Computed values

HSE06 predicts that paraelectric strontium bismuth tantalate in I4/mmm, #139 has a computed band gap of 3.70 eV. Experimentally, SrBi2Ta2O9 (Cmc21) has a band gap of 3.94 eV (photoconductivity).
HSE06 gives rock-salt CaS in Fm-3m a computed band gap of 3.41 eV. Measurements on CaS (Fm-3m) find a band gap of 4.4 eV.
HSEsol predicts that Pb₇AuSn₈Te₁₆ in Cm, #8 (spin-unpolarized) has a computed band gap of 0.00 eV.
r²SCANh predicts that CuGeON in Pmc21 (no spin) has a computed band gap of 2.05 eV.
HSE06 predicts that KZnScS₃ in Cmcm, #63 has a computed band gap of 3.18 eV.
HSE06 predicts that C₄N₆ in Cmce, #64 has a computed band gap of 3.00 eV.
HSE06 gives BTGS in P321, #150 a computed band gap of 5.63 eV.
PBE0 gives CdTi₈Sn₇F₄₈ in Fm3̄m, #225 a computed band gap of 4.79 eV.
HSE06+D3 predicts that Cs₃BP₂ in C2/c, #15 has a computed band gap of 2.54 eV.
r²SCANh predicts that Ba₇CaSn₁₂O₃₂ in Cm, #8 has a computed band gap of 3.68 eV.
HSE06 gives KTbSe₄ in P4/nbm, #125 (remark: 4f levels left out) a computed band gap of 1.23 eV. As measured, it has a band gap of 1.65 eV (UV-vis reflectance).
HSE06 predicts that orthorhombic neodymium manganite (remark: 4f levels left out) has a computed band gap of 2.88 eV.
GW (G0W0@r²SCAN) predicts that SmSF in P4/nmm, #129 (remark: 4f levels left out) has a computed band gap of 2.88 eV. In experiments on it, the band gap is 2.53 eV (optical absorption edge).
r²SCAN+rVV10 predicts that monoclinic Cu2SiS3 in Cc has a computed band gap of 1.66 eV. In experiments on Cu2SiS3 (Cc), the band gap is 2.56 eV (powder).
DD-r²SCANH with spin-orbit coupling gives schiavinatoite (NbBO₄) a computed band gap of 4.71 eV.
HSE06 gives barium hexafluoroplumbate in R3̄m, #166 a computed band gap of 5.32 eV.
DD-r²SCANH with spin-orbit coupling predicts that germanium arsenide in C2/m, #12 has a computed band gap of 0.65 eV. Experimentally, GeAs (C2/m) has a band gap of 0.8 eV (monoclinic layered, single crystal, 77 K, scanning tunnelling spectroscopy).
r²SCAN predicts that Sr3Ru4Ge4 in I-43m has a computed band gap of 0.00 eV.
HSE06 gives TlAgPbAs₂S₅ in P1̄, #2 a computed band gap of 2.21 eV.
HSE06 predicts that Mg₂NiNb₂O₈ in C2/c, #15 has a computed band gap of 4.46 eV.
GGA-PBEsol gives AlTi₇N₈ in Fm3̄m, #225 a computed band gap of 0.00 eV.
r²SCAN+D4 predicts that As2Te in P-3m1 has a computed band gap of 0.00 eV.
G0W0 with spin-orbit coupling predicts that YMoN₃ in C2/c, #15 has a computed band gap of 3.08 eV.
HSE06 gives Zn4TeS3 in P-43m a computed band gap of 2.30 eV.